Simulation summary

Crystal; Space group; Functional; Remark; Static permittivity; measured
FePCl; Pmn21, no. 31; DFT-PBE; doubtful; 26.7; -
BaSrHfTiO6; F-43m, no. 216; DFT-PBE; -; 136.8; -
ScInN2; C2/m; DFT (LDA); -; 40.6; -
SiGeCO2; C2221, no. 20; PBE+D3(BJ); -; 7.9; -
Hf3Si3N8; R3, no. 146; DFT-PBEsol; -; 19.7; -
ferroelectric LiNbO3; R3c; DFT-PBE; -; 36.9; static permittivity = 28 (single crystal, 298 K, component along modulating field)
sodium tantalum oxide; R-3, no. 148; DFT-PBEsol; -; 12.4; NaTaO3 (Pnma): static permittivity = 113.8 (polycrystal, microwave measurement at 3.52 GHz)
GaBP2; R3m, no. 160; DFT-PBEsol; doubtful; 11.5; -
ZrSiC2; P63mc, no. 186; DFT-PBEsol; doubtful; 20.1; -
Ga6PN5; P31m; DFT-PBEsol; -; 12.0; -
ScInGaN3; P3m1, no. 156; DFT-PBEsol; -; 47.0; -
Ga3BP4; P-43m, no. 215; DFT-PBEsol; doubtful; 12.7; -
Mg2Al3InS8; R-3m, no. 166; DFT-PBE; -; 11.4; -
Na3Cl2I; P-3m1, no. 164; DFT-PBE; -; 7.5; -
Na2CoAlO4; C2/m; DFT-PBEsol; doubtful; 9.1; -
wurtzite zinc(II) sulfide; P63mc, no. 186; DFT-PBE; -; 9.2; ZnS (sphalerite, F-43m): static permittivity = 8.3 (mineral)
Cd4SeS3; P-43m; DFT-PBEsol; doubtful; 10.8; -
rock salt rubidium fluoride; Fm-3m, no. 225; DFT-PBEsol; -; 6.9; static permittivity = 6.5 (NaCl structure, 300 K)
LiMg4B3N6; Im-3m, no. 229; DFT-r2SCAN; -; 26.0; -
ordered LaBr2.5Cl0.5; Pm, no. 6; DFT-PBEsol; -; 9.7; -
ordered Hf0.75Ti0.25O2; P-43m, no. 215; DFT-PBE; -; 31.5; -
ordered Hf0.5Zr0.5O2; I41/a, no. 88; DFT-PBEsol; -; 55.3; Hf0.5Zr0.5O2 (alloy, Pca21): static permittivity = 33.66 (at 100 kHz, 12 nm ALD ferroelectric film between TiN electrodes, annealed at 500 °C, from butterfly-shaped voltage sweep, capacitance-voltage)
ordered Sn0.5Si0.5O2; I41md, no. 109; DFT-PBEsol; -; 46.9; -
Ge3SnSi2N8; R-3m; DFT-PBE; doubtful; 17.3; -